First-principles data

Formula; Space group; System; Theory; Remark; Average volume per atom [Å3/atom]; experiment
NiGeO3; R32; R32 configuration, 88% heteroatomic pairs; r2SCAN meta-GGA; not the ground state; 9.4; -
ZnRu4Hf3; R-3m; biaxially strained by +1% in the (0001) plane; r2SCAN meta-GGA; -; 16.1; -
Zn3Hf5; P4/mmm; -; PET-OMat-S (machine-learned potential); -; 19.3; -
C4H15B11Br6Pb; P-1; -; r2SCAN+rVV10; -; 13.5; -
Ta5CN4; R-3m; under 6 GPa pressure; r2SCAN meta-GGA; -; 10.6; -
Sc2Fe6N; P4/mmm; -; DFT (PBEsol); -; 11.6; -
Al3Ga3Sb2PAs3; Cm; -1.5% axial strain in the [100] direction; HSE06 hybrid DFT; -; 24.1; -
NiBa2O4; Fd-3m; -; r2SCAN meta-GGA; -; 17.5; -
CoIr9Ru2; P4/mmm; under 4.5 GPa pressure; DFT (PBEsol); -; 13.5; -
MoTiCN; R3m; under 6 GPa pressure; PET-MAD-S 1.6 (machine-learned potential); -; 9.8; -
ZrTeSe4; C2/m; -; r2SCAN+D3(BJ); -; 26.8; -
In2B2NAs3; Amm2; under 6 GPa pressure; PET-OMat-S (machine-learned potential); -; 16.7; -
AlInTe2; I4/mcm; C2/c symmetry prior to optimization; PET-MAD-S 1.6 (machine-learned potential); -; 31.4; -
Hf2CS MAX phase; P63/mmc; -; DFT-LDA; -; 14.2; -
Sc4P3S; Cmmm; biaxially strained by -0.8% in the (100) plane; vdW-DF-C09; -; 17.8; -
SrMoS4; I41/amd; +1.5% biaxial strain in the (001) plane; PET-OMat-S+D3(BJ) (machine-learned potential); -; 28.7; -
InCr; Fd-3m; -; HISS; -; 20.2; -
GaNi3; I4/mmm; +0.75% axial strain in the [110] direction; r2SCAN meta-GGA; -; 11.1; -
Cr2P; Fm-3m; -; HSE06 hybrid DFT; doubtful; 15.1; Cr2P (Imm2): volume = 12.10 Å³/atom (diffraction)
BiSn2SbS5; Cmc21; -; r2SCAN meta-GGA; -; 26.9; -
Zr4N4BrClI2; Fmm2; -; PET-OMat-S+D3(BJ) (machine-learned potential); -; 22.2; -
SnPd2Zr2; P4/mbm; -; DFT (PBEsol); -; 18.9; -
Sc2O3; Pbca; -; HSE06 hybrid DFT; -; 11.4; Sc2O3 (Ia-3): volume = 11.89 Å³/atom (296 K, diffraction)
TiZrSnBaO6; P4mm; biaxially strained by -1.5% in the (001) plane; DFT (PBEsol); -; 13.7; -